{"compound": "SnSi3O8", "space_group": "Cmmm", "method": "PBEsol0", "calculated band gap [eV]": 6.22}
{"compound": "ZnW2O4", "space_group": "Fd-3m", "system": "-2.25% biaxial strain in the (111) plane, other dimensions held", "method": "r2SCAN meta-GGA", "calculated band gap [eV]": 0.00}
{"compound": "ZrInGa2", "space_group": "I-4m2", "system": "on the lattice of ZrInAl2", "method": "DFT (PBEsol)", "calculated band gap [eV]": 0.00}
{"compound": "Ga4B3As7", "space_group": "R3m", "method": "HSE06 hybrid DFT", "calculated band gap [eV]": 0.91}
{"compound": "ZnCd2S2Te", "space_group": "P3m1", "method": "CAM-B3LYP", "calculated band gap [eV]": 3.05}
{"compound": "Mg3Ca3Ge2O2", "space_group": "Fmm2", "method": "HSE06 hybrid DFT", "calculated band gap [eV]": 0.00}
{"compound": "Hg3Se2Te", "space_group": "Imm2", "system": "on the lattice of Cd3Se2Te", "method": "DFT (PBEsol)", "calculated band gap [eV]": 0.00}
{"compound": "zinc-blende HgSe", "space_group": "F-43m", "system": "-3% biaxial strain in the (111) plane, other dimensions held", "measured": "unstrained HgSe (F-43m): band gap = 0.0 eV (zero-gap material)", "method": "r²SCAN0", "calculated band gap [eV]": 0.74}
{"compound": "yttrium monotelluride", "space_group": "P4/nmm", "measured": "YTe (Fm-3m): band gap = 0 eV (a metal, no gap)", "method": "HISS", "calculated band gap [eV]": 0.00}
{"compound": "Ga2Mg3O6", "space_group": "R3m", "system": "-1.6% biaxial strain in the (0001) plane", "method": "evGW0@r²SCAN", "calculated band gap [eV]": 5.10}
{"compound": "V6Mo3MnCr2", "space_group": "Cmmm", "method": "LDA (VWN)", "calculated band gap [eV]": 0.00}
{"compound": "Ga5InPSb5", "space_group": "P3m1", "method": "HSE06 hybrid DFT", "calculated band gap [eV]": 0.00}
{"compound": "SnZr3O", "space_group": "Pm-3m", "method": "HISS", "calculated band gap [eV]": 0.00}
{"compound": "Ga4In2PAs5", "space_group": "Pmm2", "system": "-2.4% uniaxial strain along [001]", "method": "DFT (PBEsol)", "calculated band gap [eV]": 0.23}
{"compound": "TiTa2Si3C6", "space_group": "P3m1", "system": "+3.6% shear strain between [0001] and [11-20]", "method": "HISS", "calculated band gap [eV]": 0.00}
{"compound": "PdPtZr2Si2", "space_group": "P-6m2", "method": "r2SCAN meta-GGA", "remark": "doubtful: it relaxed to a cell whose proportions differ from the given one's by over 8%", "calculated band gap [eV]": 0.00}
{"compound": "AgYCaSrSe4", "space_group": "P2/m", "system": "+1.6% biaxial strain in the (001) plane, other dimensions held", "method": "HSE06 hybrid DFT", "calculated band gap [eV]": 1.91}
{"compound": "ZnCd5Se3STe2", "space_group": "Cm", "method": "DFT (PBEsol)", "calculated band gap [eV]": 0.36}
{"compound": "PdPt2Ir", "space_group": "P4/mmm", "method": "r²SCAN-L", "calculated band gap [eV]": 0.00}
{"compound": "NiHfY", "space_group": "P4/nmm", "method": "r2SCAN meta-GGA", "calculated band gap [eV]": 0.00}
{"compound": "AlGaIn2Sb3As", "space_group": "P1", "system": "+2% biaxial strain in the (001) plane", "method": "HSE06 hybrid DFT", "calculated band gap [eV]": 0.57}
{"compound": "ScTlSe2", "space_group": "P63/mmc", "system": "on the lattice of YTlSe2", "method": "optB88-vdW", "calculated band gap [eV]": 0.81}
{"compound": "TiZr2Se4S2", "space_group": "C2/m", "method": "HISS", "calculated band gap [eV]": 1.15}
{"compound": "AlPOTe3", "space_group": "P1", "method": "mBEEF", "calculated band gap [eV]": 1.32}
{"compound": "ZnSc2BaSe5", "space_group": "I4/mcm", "method": "HSE06 hybrid DFT", "calculated band gap [eV]": 0.77}
{"compound": "SnGe7Si4", "space_group": "P1", "method": "N12-SX", "calculated band gap [eV]": 1.05}
{"compound": "Na2PtI6", "space_group": "R-3", "system": "-3% uniaxial strain along [11-20]", "method": "r²SCAN+D3(BJ)", "calculated band gap [eV]": 1.24}
{"compound": "Rh3CuLi2S6", "space_group": "R-3", "method": "HSE06 hybrid DFT", "calculated band gap [eV]": 1.61}
{"compound": "CdI2-type vanadium ditelluride", "system": "-4.5% biaxial strain in the (0001) plane, other dimensions held", "method": "HSE06+D3(BJ)", "calculated band gap [eV]": 0.00}
{"compound": "Cd3Mg2Te5", "space_group": "I-4m2", "system": "+0.8% uniaxial strain along [100]", "measured": "Cd0.6Mg0.4Te (alloy, F-43m): band gap = 2.35 eV (film, 5 K)", "method": "HSE06 hybrid DFT", "calculated band gap [eV]": 2.11}
{"compound": "ZrAgCu", "space_group": "I4mm", "method": "DFT (PBEsol)", "calculated band gap [eV]": 0.00}
{"compound": "Zn5BeS3Te3", "space_group": "P3m1", "method": "sX-LDA", "calculated band gap [eV]": 0.98}